First-principles data

| Crystal | Space group | Method | Remark | Result | experiment |
|---|---|---|---|---|---|
| ScZrCd<sub>2</sub> | Pm-3m | r2SCAN | - | ΔE<sub>f</sub> -0.21 eV/atom | - |
| BaIn6 | R-3m | r²SCAN, from the optical spectrum | - | Drude plasma frequency 3.97 eV | - |
| TlHF<sub>2</sub> | I4/mcm | r2SCAN | - | mass per unit volume 6.61 g cm⁻³; energy relative to competing phases -17 meV atom⁻¹ | - |
| ε-gallium(II) selenide | - | r²SCAN+D4 | - | volume per atom 24.6 Å^3/atom | volume 24.14 Å³/atom (diffraction) |
| Tl<sub>2</sub>Te<sub>2</sub>Se | Pnma | G0W0 from r²SCAN (with r²SCAN's spin-orbit coupling added) | - | calculated G0W0+SOC direct band gap 1.15 eV; calculated G₀W₀+SOC gap difference E<sub>g</sub>(direct) − E<sub>g</sub>(fundamental) 0.17 eV | - |
| corundum-type Mg4Ta2O9 | P-3c1 | r²SCAN, of the electrons alone, at long wavelengths | - | real part of the refractive index 1.895; optical birefringence 0.019 | - |
| LiCu3Zn2 | P-3m1 | r2SCAN | - | magnetic moment 0.00 μB per atom | - |
| alpha-ZrI2 | P21/m | r²SCAN+rVV10 | - | proportion of heat-carrying phonon scattering due to four-phonon interactions in an r2SCAN BTE calculation at 300 K 4 %; vdW-corrected r2SCAN phonon thermal conductivity κ<sub>ph</sub> in the direction of best heat conduction at 300 K 7.9 W/(m·K) | - |
| NbFeAs | F-43m | r2SCAN | - | magnetic moment 0.00 μB per atom | - |
| tellurium(IV) oxide (TeO<sub>2</sub>) | P3<sub>1</sub>21 | r2SCAN | - | calculated band gap 2.98 eV | TeO2 (α, P41212): optical gap 3.75 eV |
| SrAg<sub>2</sub>GeS<sub>4</sub> | I-42m | r²SCAN with independent particles and r²SCAN's gap, at long wavelengths | - | long-wavelength birefringence in the independent-particle approximation 0.236; index of refraction n(λ → ∞) at the independent-particle level 2.55 | - |
| LiSnN | P6<sub>3</sub>mc | r²SCAN+rVV10 | without LO-TO splitting | highest phonon wavenumber at q = 0 (without LO–TO splitting) 556 1/cm | - |